First-principles data

## CdGa₂SiAs₄ (I4̄2m)
r2SCAN results
hole effective mass (harmonic mean over directions): 0.126 m0
G_VRH: 40.93 GPa
isotropic Young's modulus in the Voigt–Reuss–Hill (VRH) scheme: 102.7 GPa
elastic stiffness constant C11: 108.8 GPa
elastic stiffness constant C12: 49.65 GPa

## CaHfN₂ (Imma), C2/m-ordered
HLE17 results
electronic density of states near the Fermi level (within about 0.4 eV): 0.081 states/eV per atom

## Ag2CaSiSSe3 (Cm)
MACE-MPA-0 (machine-learned potential) results
G_VRH: 7.81 GPa
isotropic Young's modulus in the Voigt–Reuss–Hill (VRH) scheme: 21.73 GPa
Poisson's ratio (Hill): 0.392
speed of sound (longitudinal, polycrystalline): 3.151 km/s
shear sound speed (polycrystalline): 1.329 km/s
Debye temperature derived from elastic moduli: 151.1 K

## chromium thiobromide (C2/m)
LDA results
magnetic moment per atom: 1.00 μB per atom
lab value: CrSBr (orthorhombic layered van der Waals, Pmmn): saturation moment per atom 0.9167 μB (single crystal, in a saturating field, magnetization)